Simulation summary

1. Hg2Cd3S2Se3 (R3m): PET-OMat-S (machine-learned potential) shear modulus (Hill average) 15.35 GPa, Young's modulus (Hill average) 41.41 GPa, Poisson's ratio (Hill average) 0.349, longitudinal speed of sound in a polycrystal 3.316 km/s, transverse speed of sound in a polycrystal 1.598 km/s, elastic Debye temperature 174.7 K
2. Sc4InN5 (R-3m): PET-OMAD-S (machine-learned potential) shear modulus (Hill average) 129.5 GPa, Young's modulus (Hill average) 318.7 GPa, elastic constant C11 396.0 GPa, elastic constant C12 105.9 GPa, elastic constant C13 97.78 GPa, elastic constant C33 378.8 GPa
3. K₂PtF₄ (I4/mmm): MACE-MPA-0 (machine-learned potential) shear modulus (Hill average) 11.52 GPa, Young's modulus (Hill average) 31.30 GPa, elastic constant C11 50.90 GPa, elastic constant C12 33.77 GPa, elastic constant C13 25.19 GPa, elastic constant C33 61.38 GPa
4. LiOs₂CuO₆ (R32): MACE-MPA-0 (machine-learned potential) shear modulus (Hill average) 66.37 GPa, Young's modulus (Hill average) 178.7 GPa, elastic constant C11 333.8 GPa, elastic constant C12 183.8 GPa, elastic constant C13 158.5 GPa, elastic constant C33 186.6 GPa
5. Ca₃VO₄ (Pm-3m): DFT (r2SCAN) shear modulus (Hill average) 89.21 GPa, Young's modulus (Hill average) 217.8 GPa, largest spin moment on one atom 2.336 μB, Poisson's ratio (Hill average) 0.221, longitudinal speed of sound in a polycrystal 8.059 km/s, transverse speed of sound in a polycrystal 4.824 km/s
6. wurtzite CdTe (P63mc): MS2 shear modulus (Hill average) 13.79 GPa, Young's modulus (Hill average) 37.17 GPa, elastic constant C11 60.05 GPa, elastic constant C12 33.49 GPa, elastic constant C13 27.12 GPa; vs expt.: CdTe (F-43m): shear modulus = 14 GPa (polycrystal, 298 K); CdTe (zincblende, F-43m): Young's modulus = 37 GPa
7. Ge (germanium): DFT (PBE) shear modulus (Hill average) 44.04 GPa, Young's modulus (Hill average) 106.2 GPa, elastic constant C11 104.4 GPa, elastic constant C12 37.87 GPa, elastic constant C44 53.13 GPa, Poisson's ratio (Hill average) 0.205; vs expt.: shear modulus = 55 GPa (polycrystal, 298 K), Young's modulus = 133 GPa (polycrystal, 298 K), C11 = 128.9 GPa (cubic, single crystal), C12 = 48.3 GPa (single crystal, 300 K), C44 = 66.8 GPa (single crystal, 298 K), Poisson's ratio = 0.278 (close to -s12/s11, cube-axis value)
8. AuCuGa₂O₄ (P-6m2): MACE-MPA-0 (machine-learned potential) shear modulus (Hill average) 45.70 GPa, Young's modulus (Hill average) 122.4 GPa, elastic constant C11 182.4 GPa, elastic constant C12 72.93 GPa, elastic constant C13 85.43 GPa, elastic constant C33 337.5 GPa
9. TiScO₃ (R3c): MACE-MPA-0 (machine-learned potential) shear modulus (Hill average) 63.91 GPa, Young's modulus (Hill average) 171.9 GPa, elastic constant C11 273.8 GPa, elastic constant C12 148.1 GPa, elastic constant C13 146.0 GPa, elastic constant C33 237.0 GPa
10. In₃Al₃P₅As (Pmm2): GFN1-xTB (tight binding) shear modulus (Hill average) 26.64 GPa, Young's modulus (Hill average) 70.69 GPa, Poisson's ratio (Hill average) 0.327, Vickers hardness (empirical estimate) 4.022 GPa, longitudinal speed of sound in a polycrystal 5.205 km/s, transverse speed of sound in a polycrystal 2.640 km/s
11. Pb₂Mn₂PAs (Pmm2): MACE-MPA-0 (machine-learned potential) (remark: doubtful: it relaxed to a cell whose proportions differ from the given one's by over 8%) shear modulus (Hill average) 10.63 GPa, Young's modulus (Hill average) 26.65 GPa, Poisson's ratio (Hill average) 0.253, longitudinal speed of sound in a polycrystal 1.941 km/s, transverse speed of sound in a polycrystal 1.116 km/s, elastic Debye temperature 135.0 K
12. TaWMo₂N₄ (P3m1): PET-OMat-S (machine-learned potential) shear modulus (Hill average) 207.8 GPa, Young's modulus (Hill average) 519.8 GPa, elastic constant C11 602.1 GPa, elastic constant C12 244.7 GPa, elastic constant C13 179.1 GPa, elastic constant C33 716.7 GPa
13. Co₃Cu₄Al (P3m1): EAM (force field) shear modulus (Hill average) 39.94 GPa, Young's modulus (Hill average) 106.0 GPa, elastic constant C11 164.8 GPa, elastic constant C12 89.22 GPa, elastic constant C13 52.24 GPa, elastic constant C33 198.6 GPa
14. SnGeSi2O8 (Pm): MACE-MPA-0 (machine-learned potential) shear modulus (Hill average) 140.2 GPa, Young's modulus (Hill average) 349.2 GPa
15. Fe₃Co₃AsP₂ (Pm): MACE-MPA-0 (machine-learned potential) shear modulus (Hill average) 83.63 GPa, Young's modulus (Hill average) 218.4 GPa
16. Pb3GeSn2 (P3m1): PET-OMat-S (machine-learned potential) shear modulus (Hill average) 10.96 GPa, Young's modulus (Hill average) 29.33 GPa, elastic constant C11 47.27 GPa, elastic constant C12 24.35 GPa, elastic constant C13 18.73 GPa, elastic constant C33 53.92 GPa